Q: What does EAM (force field) give for Fe3 Ni4 Pt1 in P4/mmm?
A: The volume is 11.3 A^3/atom.

Q: What does DFT-PBEsol give for Ge1 O6 Sn1 Zn2 in R3 (+0.8% biaxial strain in the (10-10) plane)?
A: The volume is 10.5 A^3/atom.

Task: estimate the DFT-r2SCAN result for LaTaO4 in P-4m2.
Answer: computed Eg (direct) 3.112 eV

Task: estimate the rev-vdW-DF2 result for ordered WSe1.5Te0.5 in P3m1 (-0.5% biaxial strain in the (0001) plane).
Answer: cell parameter a 3.342 Å, cell parameter along the c axis 13.38 Å, mass density 9.395 g/cm3, mean nearest-neighbor separation 2.578 Å, shortest center-to-vertex distance in the Te coordination polyhedron 2.718 Å and largest Te–ligand distance in the first coordination shell 2.718 Å

Q: What does DFT (LDA) give for InSb in P4/mmm?
A: The volume is 26.2 A^3/atom.
As measured, InSb (F-43m) has a volume of 33.85 Å³/atom (diffraction).

Task: estimate the DFT-PBEsol result for InTl2GaSe4 in P2/m (+0.5% biaxial strain in the (001) plane).
Answer: volume 25.1 A^3/atom

Q: What does revPBE give for Hf2 O8 Ti1 W1 in Pm (-2.4% biaxial strain in the (001) plane, other dimensions held)?
A: The magnetization M is 0.04 μ_B/atom.

Q: What does MACE-MPA-0 (machine-learned potential) give for Bi2 Hg1 Si1 in P3m1?
A: The minimum optical phonon frequency ω_min at the Γ point (imaginary modes negative) is 23.36 cm⁻¹.

Task: estimate the DFT-PBE result for ordered Sn0.75Si0.25O2 in R-3 (+3% biaxial strain in the (10-10) plane, other dimensions held).
Answer: mean in-plane stress (negative in compression) 12.55 GPa

Q: What does DFT-PBEsol give for Co2 Ta1 in I4/mmm (at 9 GPa)?
A: The volume is 12.2 A^3/atom.
When Co2 Ta1 (Fd-3m) at ambient pressure is measured, the volume is 12.59 Å³/atom (diffraction).

Task: estimate the DFT-r2SCAN result for La2TlCoO6 in P21/c.
Answer: computed gap between occupied and unoccupied bands at the sampled k-points (may overestimate the band gap, reported as 0 below 0.1 eV) 0.69 eV

Task: estimate the DFT-PBE result for Ga2Al5P2As5 in R3m (-3% uniaxial strain along [1-100]).
Answer: volume 22.4 A^3/atom

Task: estimate the DFT-PBEsol result for Cd1 Mg1 O3 Zn1 in Cm (+1.5% biaxial strain in the (001) plane).
Answer: electron effective mass m* 0.17 m₀

Q: What does DFT (LDA) give for Ca1 O6 Pb1 Ru2 in I-42m?
A: The magnetization M is 0.05 μ_B/atom.

Task: estimate the DFT-PBEsol result for a two-dimensional (2D) nanosheet of O4 Sn3 Zn1 (+4.5% biaxial strain in its plane).
Answer: mean nearest-neighbor separation 2.118 Å, thickness d from the bottommost to the topmost atom 2.253 Å, shortest center-to-vertex distance in the Sn coordination polyhedron 2.226 Å and largest Sn–ligand distance in the first coordination shell 2.325 Å

Q: What does DFT-PBEsol give for O3 Sr1 Ti1 in Amm2 (+1.6% uniaxial strain along [100])?
A: The energy difference ΔE with respect to the unstrained lattice is 2.417 meV/atom and the axial stress under uniaxial loading (tensile positive) is 4.254 GPa.